Calculated properties

PBE+D3(BJ) run on SnSSe, 2D slab finished: lowest optical phonon at the zone centre (negative if imaginary) = 132.1 cm⁻¹
DFT-PBE run on AlB₅P₆ [Cm] finished: hole mass (harmonic mean over directions) = 0.305 m_e
SevenNet-l3i5+D3(BJ) (machine-learned potential) run on GaAlB₂N₄ [Amm2] finished: volume = 8 Å³ per atom
PBE+D3(BJ) run on Au₅Bi [R32] finished: density of states within about 0.2 eV of the Fermi level = 0.251 states/eV per atom
GFN1-xTB (tight binding) run on In₆As₅N [P31m], +2.4% biaxial strain in the (0001) plane finished: energy relative to the unstrained cell = 8.105 meV/atom, mean in-plane stress, positive in tension = 2.098 GPa
rVV10 run on ordered WSe₀.₅Te₁.₅ [P3m1] finished: formation energy = -0.1 eV per atom
PET-OMat-S (machine-learned potential) run on tetragonal tungsten trioxide [P4/ncc] (remark: doubtful) finished: volume = 14 Å³ per atom [expt.: volume 13.74 Å³/atom (diffraction)]
PET-OMat-S (machine-learned potential) run on ScInYGaN₄ [P2/m] finished: volume = 12 Å³ per atom
DFT-PBEsol run on fluorite calcium fluoride finished: volume = 13 Å³ per atom [expt.: volume 13.59 Å³/atom (diffraction)]
RPBE run on TiMo6Al [Pm-3], -1.5% uniaxial strain along [111] finished: calculated band gap = 0.0 eV
DFT (r2SCAN) run on rhombohedral antimony, +2.4% biaxial strain in the (0001) plane, other dimensions held (remark: doubtful: the k-mesh, or the interpolation on it, may be too coarse) finished: density of states within about 0.2 eV of the Fermi level = 0.049 states/eV per atom
HSE06@PBE run on Ge8SSe7 [Cm], +0.8% biaxial strain in the (001) plane finished: calculated smallest direct gap = 1.543 eV